K4ScCr2F12 (Cm) by r2SCAN+U -> V/N 15.2 Å3/atom
CuFeCl6 (P2/c) by r2SCAN+U -> V/N 29.6 Å3/atom
CsFe2F7 (Cmmm) by r2SCAN+U -> V/N 15.5 Å3/atom
K2SbAs3Te2 (P21/m) by r2SCAN+rVV10 -> V/N 33.1 Å3/atom
K2Li2Mg3H10 (I4/mmm) by PBEsol -> V/N 11.2 Å3/atom
Cs2FeVF6 (Fm-3m) by r2SCAN+U -> V/N 15.7 Å3/atom
ZrIrPtH7 (C2/m) by r2SCAN -> V/N 10.0 Å3/atom
Cu2Cr2O7Cl2 (C2) by r2SCAN -> V/N 16.5 Å3/atom
Zn2MnCr3O8 (C2) by r2SCAN -> V/N 10.3 Å3/atom
TiSBr (P3m1) by r2SCAN+rVV10 -> V/N 22.0 Å3/atom
BiPdO2I (Cmcm) by r2SCAN+rVV10 -> V/N 20.1 Å3/atom
Sn(SCN)2 (stannous thiocyanate) (P-1) by r2SCAN+rVV10 -> V/N 19.5 Å3/atom [measured: volume = 19.85 Å³/atom (diffraction)]
SrAu4Cd2 (I4/mmm) by r2SCAN -> V/N 21.1 Å3/atom
Sr2Au2ZnAs (Pmma) by r2SCAN -> V/N 24.6 Å3/atom
Li3ScCl6 (C2/m) by r2SCAN -> V/N 20.8 Å3/atom
K2AgVCl6 (C2/m) by r2SCAN+rVV10 -> V/N 25.4 Å3/atom
CoRuP (P4/nmm) by r2SCAN+rVV10 -> V/N 12.5 Å3/atom
Cu2MgO4 (R-3m) by r2SCAN+rVV10 -> V/N 9.6 Å3/atom
half-Heusler LiMgBi (F-43m) by HSE06 -> V/N 25.8 Å3/atom
MgNiTe (F-43m) by r2SCAN -> V/N 18.5 Å3/atom
Rb2Hg3Te4 (Ibam) by PBE -> V/N 39.2 Å3/atom
TaNiB (P-62m) by r2SCAN -> V/N 10.9 Å3/atom
PbF4 (lead(IV) fluoride) (I41/amd) by r2SCAN -> V/N 13.2 Å3/atom [measured: PbF4 (I4/mmm): volume = 14.48 Å³/atom (diffraction)]
Sb2O3 (P42/nmc) by PBE -> V/N 17.9 Å3/atom [measured: Sb2O3 (Fd-3m): volume = 17.34 Å³/atom (diffraction)]